rVV10 run on monoclinic PtSeBr2 (space group P21/m) finished: volume = 26.1 A^3/atom
r2SCAN meta-GGA run on rhombohedral LaOH (space group R-3m) finished: volume = 15.7 A^3/atom
WC run on tetragonal AlScN2 (space group P-4m2), under an applied pressure of 8 GPa finished: volume = 11.8 A^3/atom
GGA-PBEsol run on monoclinic Sn2Cu2Sr (space group C2/m), uniaxial [001] strain of +1% finished: volume = 21.8 A^3/atom
PET-OMat-S+D3(BJ) (machine-learned potential) run on triclinic AlGaIn2Sb3As (space group P1) finished: volume = 30.1 A^3/atom
r²SCAN+rVV10 run on Mo3IrAgAl3 (space group P3m1) finished: volume = 16.3 A^3/atom
rVV10 run on triclinic GaCl3 (gallium trichloride) (space group P-1) finished: volume = 28.4 A^3/atom; vs measured: GaCl3 (C2/m): volume 29.31 Å³/atom (diffraction)
PET-OMat-S (machine-learned potential) run on trigonal Ni2LaAs2 (space group P-3m1) finished: volume = 19.2 A^3/atom
HSE06 hybrid DFT run on tetragonal PdTaHg (space group P4/nmm) finished: volume = 18.4 A^3/atom
DFT-LDA run on ringwoodite (magnesium orthosilicate), uniaxial [111] strain of -1.5% finished: volume = 9.0 A^3/atom; vs measured: unstrained Mg2SiO4 (Fd-3m): volume 9.36 Å³/atom (diffraction)
PET-OMAD-S (machine-learned potential) run on cubic Ag3CuMg4Sb4 (space group P-43m) finished: volume = 21.8 A^3/atom
SG4 run on stannite Cu2HgSnSe4 (space group I-42m) finished: volume = 24.1 A^3/atom; vs measured: volume 24.25 Å³/atom (diffraction)